DFT results

## Rb₂Pd₃Te₄ (Fmmm)
r2SCAN meta-GGA results
volume per atom: 32.2 Å3/atom

## Lu₂Os₃Zn (P6₃/mmc)
r2SCAN meta-GGA results
volume per atom: 17.2 Å3/atom

## LaWN3 (R-3c), no spin
r2SCAN meta-GGA results
volume per atom: 12.7 Å3/atom

## Pb₃IF₅ (Amm2)
optB86b-vdW results
volume per atom: 20.1 Å3/atom

## Ti2VCl6 (C2/m)
r2SCAN+U+rVV10 results
volume per atom: 22.5 Å3/atom

## Ni₉Ga (P-1)
DFT (PBE) results
volume per atom: 11.1 Å3/atom

## Na₆OsO₆ (R-3)
r2SCAN meta-GGA results
volume per atom: 12.7 Å3/atom

## BaZn₂P₂ (I4/mmm)
HSE06 hybrid DFT results
volume per atom: 21.5 Å3/atom
experiment: volume 21.37 Å³/atom (diffraction)

## Cs₄Pb₉ (R32)
r2SCAN meta-GGA results
volume per atom: 51.0 Å3/atom

## ZrCu2 (P6/mmm)
r2SCAN meta-GGA results
volume per atom: 15.1 Å3/atom

## MoCoP₂ (P6₃/mmc)
r2SCAN meta-GGA results
volume per atom: 13.1 Å3/atom

## B₅CN (C2)
DFT (PBE) results
volume per atom: 7.0 Å3/atom